Simulation summary

r2SCAN run on Ag₂HgSnSe₃S (No. 8) finished: electronic permittivity by r2SCAN = 11.64
derived from HSE06, and from the study of self-trapping (r²SCAN+rVV10, with the carrier's self-interaction removed), with any spin-orbit correction run on K₂S₂ (No. 189) finished: calculated band gap, with any spin-orbit shift, less the depth of the self-trapped hole's level = 1.68 eV
r²SCAN+rVV10 run on chalcopyrite CuGaTe₂ (No. 122) finished: density = 6.00 g/cm³, energy above competing phases = -33 meV/atom, cohesive energy = 3.36 eV/atom [observed: density 5.99 g/cm³ (chalcopyrite), cohesive energy 3.239 eV per atom (heat of atomization)]
r²SCANh run on Sn₂NbAsP₆O₂₄ (No. 146) finished: formation energy = -2.24 eV per atom
r²SCAN+rVV10 run on ZrGeTe₃ (No. 62), neutral Ge vacancy finished: change of the net moment by a vacancy = 0.00 μB
r²SCAN+D4 run on Bi₄Te₅S (No. 8) finished: net magnetic moment = 0.00 μB per atom
r2SCAN run on Zr₅NbC₆ (No. 12) finished: bulk modulus = 244 GPa
r2SCAN run on (100) FeAlSi surface (No. 107) (remark: on (100), N next to Al, H to Fe) finished: barrier to splitting gaseous NH3 in r2SCAN = 0.05 eV, barrier to splitting adsorbed NH3 in r2SCAN = 0.92 eV, transition-state energy for splitting NH3 in r2SCAN = 0.054 eV
PBEsol run on NiAs-type TiAs (P63/mmc), (20-21) surface finished: surface energy = 1.56 J/m²
r2SCAN run on Li₂₄CrNb₇O₃₂ (No. 8) finished: shear modulus = 63 GPa, Young's modulus = 156 GPa
r2SCAN run on YMgRhIn₃ (No. 51) finished: net magnetic moment = 0.00 μB per atom
HSE06+D3 run on Ga4SnSb2Te (I-42m) finished: net magnetic moment = 0.00 μB per atom
r²SCAN+U run on inverse spinel NiFe₂O₄ (No. 74) finished: density = 5.34 g/cm³, energy above competing phases = -29 meV/atom [observed: NiFe2O4 (spinel, Fd-3m): density 5.38 g/cm³ (X-ray density)]
r2SCAN run on Ba₃Sc₂O₅Se (No. 123) finished: volume = 18.2 Å³ per atom
r²SCAN+rVV10 run on Sr₄As₂O (No. 139) finished: shear modulus = 37 GPa, Young's modulus = 90 GPa
r2SCAN run on AgHgGaS3 (Cm) finished: formation energy = -0.46 eV per atom
r2SCAN run on Rh₃Cu₅ (No. 166) (remark: the magnetic order is undecided) finished: largest atomic moment = 0.30 μB, magnetisation = 0.11 T, size of the spin polarisation at Fermi level = 32 %, lead of parallel spins over the best other order = 3 meV per magnetic atom
r2SCAN run on PbIn₂S₄ (No. 12) finished: density = 5.34 g/cm³, energy above competing phases = 25 meV/atom, cohesive energy = 3.50 eV/atom [observed: PbIn2S4 (monoclinic): density 5.23 g/cm³ (calculated from X-ray cell)]
r2SCAN run on YCuAs2 (P4/nmm), (101) surface finished: surface energy = 1.05 J/m²
r²SCAN+rVV10 run on HfTi2Ge (Cmcm) finished: net magnetic moment = 0.00 μB per atom
r²SCAN+rVV10 run on MnRh4In3 (P4/mmm) finished: net magnetic moment = 0.59 μB per atom
r²SCAN0 run on Ba₂₄Sr₇PrO₃₂ (No. 160) finished: volume = 20.1 Å³ per atom
r²SCAN+rVV10 run on ZnCN₂ (No. 122) finished: density = 3.42 g/cm³, energy above competing phases = -121 meV/atom, cohesive energy = 4.91 eV/atom
a Pourbaix diagram (r²SCAN, with tabulated energies of ions and oxides) run on Hf₈Zr₇TcO₃₂ (No. 1), pH: 7 finished: driving force to decompose in water at pH 7 and 1.23 V = 0.08 eV per atom, share of its atoms other than O and H that dissolve or leave as gas at pH 7 and 1.23 V = 6 %, volume of the solids with oxygen that it turns into at pH 7 and 1.23 V, over its own = 1.0